Computed values

When Nb₃W₄Mo₄ (100) in C2/m (14.3 Å thick) is calculated with r2SCAN+D3(BJ), the electron work function is 4.3 eV. We ran vdW-DF2 on Be2SnPbSb4 in I-4 and found that its calculated energy gap is 0.0 eV. We ran rev-vdW-DF2 on W2VSe6 in Cm and found that its calculated energy gap is 0.0 eV. When Ga₄Al₂N₅As in P3m1 is calculated with HSE, the electronic density of states near the Fermi level (within about 0.4 eV) is 0.067 states/eV per atom. We ran GGA-PBEsol on Th3P4-type U₃Sb₄ and found that its lattice constant a is 8.951 Å. In experiments on it, a = 9.113 Å. We ran HSE on the (0001) surface of Sc2Te3 in R-3c (6.6 Å film) and found that its nearest-neighbor distance averaged over all atoms is 2.746 Å, its slab thickness between the outermost nuclei is 3.811 Å and its minimum atomic pair distance r_min is 2.702 Å. We ran PET-MAD-S 1.6 (machine-learned potential) on Li2MgZrSe3S in Pm and found that its arithmetic mean of the Voigt and Reuss shear moduli is 30.80 GPa, its polycrystalline Young's modulus (Hill) is 76.22 GPa, its maximum zone-centre phonon frequency ω_max of the modelled cell is 337.4 cm⁻¹, its energy of mixing ΔE_mix (reference states: Li₂MgZrSe₄ and Li₂MgZrS₄, both in space group P2/m) is 8.884 meV/atom, its VRH Poisson's ratio is 0.237 and its polycrystalline P-wave velocity is 4.641 km s⁻¹. When In incorporated on the Ni sublattice (In_Ni) in CsCl-type nickel monoaluminide (1 of 16 replaced) is calculated with BEEF-vdW, the electronic density of states near the Fermi level (within about 0.4 eV) is 0.396 states/eV per atom. We ran r2SCAN+SOC on Pd₃Au₃Ag (0001) in P6₃/m (11.7 Å thick) (remark: doubtful: it includes the strain energy of another functional's geometry) and found that its surface formation energy is 1.2 J m⁻². When AuCuSn₂ in P3̄m1 is calculated with GGA-PBEsol, the average volume per atom is 20 Å^3/atom. We ran GGA-PBEsol on Mg2Zn3S4Te in R3m and found that its elastic stiffness coefficient c44 is 8.13 GPa, its VRH Poisson's ratio is 0.370, its polycrystalline P-wave velocity is 4.730 km s⁻¹, its transverse sound velocity vt of the polycrystalline aggregate is 2.149 km s⁻¹ and its Debye characteristic temperature from elastic data is 256.6 K. We ran GGA-PBEsol on Sr₃Ti₂O₆ (101) in I4/mmm (3.8 Å thick) and found that its surface formation energy is 1.0 J m⁻². We ran GGA-PBEsol on a neutral S-on-Zn antisite defect (S_Zn) in ordered ZnS₀.₂₅Se₀.₇₅ in P4̄3m (32-atom supercell) and found that its calculated largest spacing between adjacent energy levels near the Fermi level is 1.163 eV and its calculated energy gap between occupied and unoccupied states is 1.163 eV. When TiW2NbO8 in Cmm2 is calculated with BEEF-vdW, the electronic density of states near the Fermi level (within about 0.4 eV) is 0.348 states/eV per atom. We ran HSE12+SOC on CV₂ in P3̄m1 and found that its electronic density of states near the Fermi level (within about 0.4 eV) is 0.200 states/eV per atom. We ran PBEsol+D3 on LaAg₄Sn in F4̄3m and found that its electronic density of states near the Fermi level (within about 0.4 eV) is 0.500 states/eV per atom. We ran TASK on Al7As6Sb in R3m and found that its calculated largest spacing between adjacent energy levels near the Fermi level is 1.323 eV and its calculated energy gap between occupied and unoccupied states is 1.323 eV. We ran r2SCAN+D3(BJ) on Ca₃Mg₄ (0001) in P6₃/m (8.2 Å thick) and found that its surface formation energy is 0.7 J m⁻². We ran r2SCAN+D3(BJ)-ATM+SOC on Pt₄In (001) in Imma (20.8 Å thick) and found that its electronic density of states near the Fermi level (within about 0.2 eV) is 0.716 states/eV per atom. We ran r2SCAN+SOC on SrPd₂InSi (100) in P4/nmm (6.5 Å thick) and found that its electron work function is 3.7 eV. We ran HSE on NaSO₄ (001) in P1̄ (17.3 Å thick) and found that its nearest-neighbor distance averaged over all atoms is 1.594 Å, its slab thickness between the outermost nuclei is 16.05 Å and its minimum atomic pair distance r_min is 1.437 Å. We ran HSE on InGaAsSb in P4mm and found that its calculated energy gap is 0.0 eV. We ran GGA-PBEsol on Ba₄TeI₄ (010) in C2/m (7.3 Å thick) and found that its calculated energy gap is 0.0 eV. When CaZnAs (010) in C2/m (10.5 Å thick) is calculated with HSE12s, the E_vac − E_CBM is 2.8 eV. We ran B3LYP on Hg incorporated on the Au sublattice (Hg_Au) in KAuSe in Cmcm (1 of 8 replaced) (remark: doubtful) and found that its calculated largest spacing between adjacent energy levels near the Fermi level is 1.117 eV. We ran r²SCAN on an isolated sheet of CrCl₃ (chromium(III) chloride) and found that its net magnetic moment μ is 0.8 Bohr magnetons per atom. When MgMnAu₂ in Fm3̄m is calculated with r2SCAN+rVV10 (remark: doubtful: it includes the strain energy of another functional's geometry), the ΔEf is -0.5 eV/atom. We ran PET-OMat-S (machine-learned potential) on Pt₃AuSb₈ in R3̄ and found that its arithmetic mean of the Voigt and Reuss shear moduli is 43.76 GPa, its polycrystalline Young's modulus (Hill) is 114.1 GPa, its elastic stiffness coefficient c11 is 151.7 GPa, its elastic stiffness coefficient c12 is 66.41 GPa, its elastic stiffness coefficient c13 is 71.18 GPa and its elastic stiffness coefficient c33 is 153.2 GPa. When a neutral Se vacancy (site 4 of 4) in Sc2GeSe4 in R3m (28-atom cell, from the pure elements) is calculated with SevenNet-l3i5 (machine-learned potential) (remark: doubtful: it includes the strain energy of another functional's geometry), the defect formation energy is 3.0 eV. When Sn substituting for Mg (4-fold site) in Mg2SiO4 in Cmc21 (1 in 20) is calculated with r²SCAN (remark: doubtful: the cell isn't fully relaxed), the substitution energy is 6.5 eV. When Hf₅C₄N (100) in C2/m (4.7 Å thick) is calculated with BEEF-vdW (remark: doubtful: it includes the strain energy of another functional's geometry), the surface formation energy is 4.2 J m⁻². When C incorporated on the N sublattice (C_N) in Ti₃TaN in Pm3̄m (1 of 8 replaced) is calculated with DFT-LDA (remark: doubtful: it includes the strain energy of another functional's geometry), the substitution energy is 3.4 eV.